Computed values

formula & space group & theory & result & measured \\
\hline
PbTlYb₃Pm₃N₂ & R3̄m & r2SCAN+rVV10 & E_f -1.12 eV/atom & - \\
TaSiO₄ & Pnma & r2SCAN meta-GGA & net spin moment 0.00 μ_B/atom & - \\
GeTe & R3̄m & vdW-DF-cx & theoretical density 6.07 g cm⁻³; density of states at the Fermi level 0.061 per eV per atom & GeTe (R3m): density = 6.14 g/cm³ \\
Y2Cu2O5 & I-42d & the learned potential PET-MAD, at its own relaxed structure and not DFT's & mean atomic volume of the MLFF-optimized structure 11.75 Å^3/atom; formation energy from a machine learning potential at its own optimized geometries -2.379 eV/atom; machine-learned force field energy above the hull of competing phases at MLFF-optimised geometries 103 meV/atom & Y2Cu2O5 (Pna21): volume = 13.07 Å³/atom (diffraction), formation enthalpy = -2210 kJ/mol (powder, 298.15 K) \\